{"compound": "HfZrTi6N8 (hafnium zirconium titanium nitride)", "space_group": "Fmmm", "method": "PET-OMAD-S (machine-learned potential)", "cell volume per atom [A^3/atom]": 9.9}
{"compound": "Mg2Ta2O7 (magnesium tantalum oxide)", "space_group": "C2/m", "system": "uniaxial [100] strain of -0.5%", "method": "PET-MAD-S 1.6 (machine-learned potential)", "cell volume per atom [A^3/atom]": 13.6}
{"compound": "Al3B4P5As2", "space_group": "Imm2", "system": "biaxial ε∥ = +0.75%, (010) plane", "method": "PBEsol", "cell volume per atom [A^3/atom]": 15.8}
{"compound": "GdCu2", "space_group": "Imma", "system": "-1.5% biaxial strain in the (001) plane", "method": "SevenNet-l3i5 (machine-learned potential)", "cell volume per atom [A^3/atom]": 18.1}
{"compound": "InSCl", "space_group": "R3m", "method": "HSE06+D3", "cell volume per atom [A^3/atom]": 28.3}
{"compound": "Nb2MoReSe8 (niobium molybdenum rhenium selenide)", "space_group": "P3m1", "method": "rVV10", "cell volume per atom [A^3/atom]": 22.2}
{"compound": "Ag-Cu-Ni-Sn compound AgCu4NiSn2", "space_group": "Pm", "system": "biaxial ε∥ = -1%, (010) plane", "method": "r2SCAN", "cell volume per atom [A^3/atom]": 14.5}
{"compound": "C6H2Cl2O4", "space_group": "P2_1/c", "system": "under 1.5 GPa", "method": "HSE06+D3(BJ)", "cell volume per atom [A^3/atom]": 11.5, "measured": "C6H2Cl2O4 (P21/c) at ambient pressure: volume 12.31 Å³/atom (100 K, diffraction)"}
{"compound": "Hf5Ir4Pd", "space_group": "P4/mmm", "method": "PET-MAD-S 1.6 (machine-learned potential)", "cell volume per atom [A^3/atom]": 17.4}
{"compound": "BiInSe2", "space_group": "R-3m", "method": "SevenNet-0 (machine-learned potential)", "cell volume per atom [A^3/atom]": 30.5}
{"compound": "Ba-Sr-Ag-Bi compound BaSrAgBi", "space_group": "F-43m", "system": "biaxial ε∥ = -1%, (111) plane", "method": "LAK", "cell volume per atom [A^3/atom]": 36.8}
{"compound": "Cs2LiRhF6 (cesium lithium rhodium fluoride)", "space_group": "P-3m1", "method": "SevenNet-l3i5 (machine-learned potential)", "cell volume per atom [A^3/atom]": 18.4}
{"compound": "CuAu-type PtNi", "system": "biaxial ε∥ = +2.4%, (100) plane", "method": "HSE06", "cell volume per atom [A^3/atom]": 14.0}
{"compound": "TaNbRu2Cu4", "space_group": "Pmm2", "method": "PET-OMAD-S (machine-learned potential)", "cell volume per atom [A^3/atom]": 13.5}
{"compound": "SC16 gallium arsenide", "space_group": "Pa-3", "method": "r2SCAN", "cell volume per atom [A^3/atom]": 21.1, "measured": "GaAs (F-43m): volume 22.59 Å³/atom (diffraction)"}
{"compound": "scandium bismuthide", "space_group": "Pm-3m", "method": "LDA", "cell volume per atom [A^3/atom]": 23.8}
{"compound": "Ru4Nb4CN3", "space_group": "I4mm", "method": "r2SCAN", "cell volume per atom [A^3/atom]": 12.0}
{"compound": "Cs3InBr6 (cesium indium bromide)", "space_group": "Fm-3m", "method": "r2SCAN", "cell volume per atom [A^3/atom]": 44.0}
{"compound": "BaMg2Au2", "space_group": "I4/mmm", "system": "-0.75% uniaxial strain along [001]", "method": "r2SCAN", "cell volume per atom [A^3/atom]": 25.1}
{"compound": "V-Al-Sn compound V6AlSn", "space_group": "Pm-3", "method": "MS-PBEl", "cell volume per atom [A^3/atom]": 14.5}
{"compound": "Co-Au-Ag-In compound CoAuAgIn", "space_group": "I-4m2", "method": "PBEsol", "cell volume per atom [A^3/atom]": 16.0}
{"compound": "tritin tetroxide", "space_group": "P2_1/c", "system": "biaxial ε∥ = +3%, (100) plane", "method": "rev-vdW-DF2", "cell volume per atom [A^3/atom]": 17.5}
{"compound": "Ba-Rh-Pd-Sn compound Ba2RhPdSn4", "space_group": "Amm2", "system": "under 3 GPa", "method": "r2SCAN", "cell volume per atom [A^3/atom]": 26.0}
{"compound": "Re3Pt5", "space_group": "Cmmm", "method": "SevenNet-0 (machine-learned potential)", "cell volume per atom [A^3/atom]": 15.1}